First-principles data

## C12H36Cl12O6S6Tc3 [P-1, #2], at 3 GPa
r²SCAN+rVV10 results
lattice constant a: 8.236 Å
lattice constant b: 8.532 Å
lattice constant c: 12.62 Å
density: 2.337 g/cm³
mean distance to the nearest neighbour: 1.402 Å
shortest distance from Cl to its first shell of neighbours: 2.296 Å
experiment: C12H36Cl12O6S6Tc3 (P-1): a = 8.703, b = 8.968, c = 13.901 Å (200 K, X-ray diffraction, on the paper's own axes)

## Sc2CoAl4Ge2 [I4/mmm, #139]
r2SCAN results
lattice constant a: 4.013 Å
lattice constant c: 18.77 Å
density: 4.416 g/cm³
mean distance to the nearest neighbour: 2.546 Å
shortest distance from Ge to its first shell of neighbours: 2.751 Å
longest distance from Ge to its first shell of neighbours: 2.852 Å

## C3HITe3 [P21/c], at 4 GPa
r²SCAN+D3(BJ) results
lattice constant a: 3.993 Å
lattice constant b: 11.39 Å
lattice constant c: 14.64 Å
density: 5.461 g/cm³
mean distance to the nearest neighbour: 1.724 Å
mean distance from the I site to its first shell of neighbours: 2.132 Å

## TaS2 [R-3m, #166], +1% uniaxial strain along [0001]
r²SCAN+D3(BJ) results
lattice constant a: 3.362 Å
lattice constant c: 36.24 Å
density: 6.885 g/cm³
mean distance to the nearest neighbour: 2.465 Å
shortest distance from S to its first shell of neighbours: 2.465 Å
longest distance from S to its first shell of neighbours: 2.466 Å
experiment: unstrained TaS2 (delta, R-3m): a = 3.34, c = 35.94 Å; unstrained TaS2 (hexagonal): density = 6.86 g/cm³ (298 K)

## NpCuPO [P4/nmm], +1.6% uniaxial strain along [001]
PBEsol results
lattice constant a: 3.693 Å
lattice constant c: 8.193 Å
density: 10.33 g/cm³
mean distance to the nearest neighbour: 2.309 Å
shortest distance from O to its first shell of neighbours: 2.269 Å
longest distance from O to its first shell of neighbours: 2.269 Å
experiment: unstrained NpCuPO (P4/nmm): a = 3.773 Å (single crystal, 100 K, single-crystal X-ray diffraction)

## Fe2Pd4SeS3 [Cm, #8]
r2SCAN results
lattice constant a: 11.62 Å
lattice constant b: 5.020 Å
lattice constant c: 5.763 Å
density: 8.056 g/cm³
mean distance to the nearest neighbour: 2.263 Å
β of the conventional cell: 119.1 °

## C8H9NO [P-1, #2]
HSE06+D3 results
lattice constant a: 6.613 Å
lattice constant b: 6.791 Å
lattice constant c: 7.882 Å
density: 1.302 g/cm³
mean distance to the nearest neighbour: 1.121 Å
experiment: a = 6.551, b = 6.919, c = 8.027 Å (single crystal, 153 K, single-crystal X-ray diffraction, on the paper's own axes)

## Cr4Fe2AlGa [Pmmn, #59], -2% biaxial strain in the (010) plane
r2SCAN results
lattice constant a: 2.800 Å
lattice constant b: 3.943 Å
lattice constant c: 16.02 Å
density: 7.817 g/cm³
mean distance to the nearest neighbour: 2.393 Å
shortest distance from Ga to its first shell of neighbours: 2.418 Å

## BaSr2O3 [Immm, #71], Immm order
HSE06 results
lattice constant a: 3.721 Å
lattice constant b: 5.293 Å
lattice constant c: 11.25 Å
density: 5.406 g/cm³
mean distance to the nearest neighbour: 2.574 Å

## Ga2Hf2O7 [C2/m, #12]
HSE06 results
lattice constant a: 7.526 Å
lattice constant b: 7.213 Å
lattice constant c: 5.249 Å
density: 7.338 g/cm³
mean distance to the nearest neighbour: 1.866 Å
β of the conventional cell: 104.9 °

## Ga4N2PAs [P3m1, #156], P3m1 order with 40% unlike pairs
r2SCAN results
lattice constant a: 3.551 Å
lattice constant c: 11.85 Å
density: 5.300 g/cm³
mean distance to the nearest neighbour: 2.083 Å

## Nb3Si5C8 [P3m1]
r2SCAN results
lattice constant a: 3.183 Å
lattice constant c: 21.59 Å
density: 4.516 g/cm³
mean distance to the nearest neighbour: 1.937 Å